ordered Ge₀.₂₅Si₀.₇₅ in P3m1, no. 156, (0001) plane strained biaxially by +2.4% / PBE / cell volume per atom: 22.1 A^3/atom
2H-tungsten diselenide, (0001) plane strained biaxially by -2% / GFN1-xTB (tight binding) / cell volume per atom: 18.2 A^3/atom; vs lab value: unstrained WSe2 (P63/mmc): volume = 20.15 Å³/atom (diffraction)